First-principles data

rhombohedral Zr4CN3 (R-3m) by r2SCAN → crystallographic density Dx 7.05 g/cm3, decomposition energy ΔEd (compound minus competing phases) 14 meV per atom, E_coh per atom 7.32 eV per atom, D(EF) 0.29 per eV per atom
LaRhP (I41md) by r2SCAN → atomic volume 20.6 Å3/atom
monoclinic VSiO3 (C2/c) by Boltzmann equation in r2SCAN+U → relative coherence contribution to the lattice thermal conductivity at room temperature (r2SCAN+U) 1.84 %, mean phonon Γ/ω (r2SCAN+U, 300 K) 0.7 %
rhombohedral Hf4CN3 (R-3m) by r2SCAN → atomic volume 11.8 Å3/atom
beta-indium(II) selenide by a thermal average over PBEsol's bands (fitted to HSE06's, with spin-orbit coupling) → hole conductivity effective mass (HSE06 bands) 0.382 m0
orthorhombic Ca3Mg4Sn4 (Immm) by r2SCAN → magnetic moment 0.00 μB per atom
tetragonal Gd4Te7 (P-4m2) by r2SCAN+rVV10 → modulus of rigidity (G) 30 GPa, Young's modulus E 76 GPa
chalcopyrite magnesium germanium diphosphide by r2SCAN → theoretical volume deformation potential of the minimum direct band gap 2.85 eV
monoclinic RuSb3O7 (C2) by HSE06 → theoretical bandgap energy 0.75 eV
β-lithium metagallate(010) slab by r2SCAN+rVV10 → ionization potential (IP) 6.61 eV
BiMnO3 (C2/c) by HSE06 → theoretical smallest direct gap 0.43 eV; vs observed: band gap = 0.9 eV (monoclinic distorted perovskite, powder, soft X-ray emission and absorption)
CdInSbTe (Pmm2) by HSEsol → E_f -0.31 eV per atom
NiMnSc2O6 (P21/c) by HSE06 → theoretical bandgap energy 3.30 eV
alpha-niobium hemicarbide (Pnma) by r2SCAN → electrical resistivity of a square nanowire 8 nm wide at room temperature (r2SCAN, with any SOC correction) 64.1 uOhm cm, r2SCAN Drude scattering time τ of electrons at room temperature, including any SOC correction 27.0 fs, electron-phonon resistivity at 77 K in the Ziman approximation 3.74 uOhm cm, Drude plasma energy at the r2SCAN level, with any correction for the spin-orbit interaction 2.24 eV, d ln ρe-ph/dT at room temperature (r2SCAN, SOC-corrected where applicable) 0.416 % per K, resistivity anisotropy ρ_max/ρ_min (r2SCAN, with any spin-orbit correction) 1.42
triclinic Na3Si3N5 (P-1) by HSE06 → theoretical smallest direct gap 4.64 eV
zircon (ZrSiO4) by r2SCAN → phononic thermal conductivity κph parallel to the crystallographic a axis at 600 K from the BTE at the r2SCAN level 9.58 W m⁻¹ K⁻¹, b-axis lattice thermal conductivity at 600 K from the Boltzmann transport equation with r2SCAN 9.58 W m⁻¹ K⁻¹, c-axis lattice thermal conductivity at 600 K from the Boltzmann transport equation with r2SCAN 11.40 W m⁻¹ K⁻¹, κ-weighted median phonon MFP (r2SCAN, BTE, 600 K) 20.9 nm, κL (avg., isotopically pure, 600 K, r2SCAN-BTE) 10.28 W m⁻¹ K⁻¹, relative weight of four-phonon processes in the scattering of heat-conducting phonons at 600 K (r2SCAN Boltzmann transport) 9.0 %